Crystal	Symmetry	Functional	Volume [Å^3/atom]	experimental value
WC-type vanadium(III) nitride	-	PET-MAD-S 1.6 (machine-learned potential)	8.5	VN (Fm-3m): volume 8.79 Å³/atom (diffraction)
WC-type ZrSe	P-6m2	PET-OMat-S (machine-learned potential)	20.2	-
ReTe2	Pa-3	PET-OMat-S (machine-learned potential)	23.5	-
PbTe2	Pa-3	GGA-PBEsol	37.0	-
In2AlAs3	C2	r²SCAN	26.4	-
ordered Zn0.25Cd0.75O2	R-3	GGA-PBEsol	11.7	-
intermetallic Ru3Ga	P6_3/mmc	HISS	13.3	-
BBaPRu2	I4mm	GGA-PBEsol	18.2	-
intermetallic EuIrSn2	Cmcm	PET-OMat-S (machine-learned potential)	23.5	-
ScAgTe2 (scandium silver telluride)	P-3m1	PET-OMAD-S (machine-learned potential)	25.1	-
hexagonal diamond elemental silicon	P6_3/mmc	GGA-PBEsol	20.1	Si (Fd-3m): volume 20.02 Å³/atom (diffraction)
NbFeGe	Pnma	PET-OMat-S (machine-learned potential)	14.4	-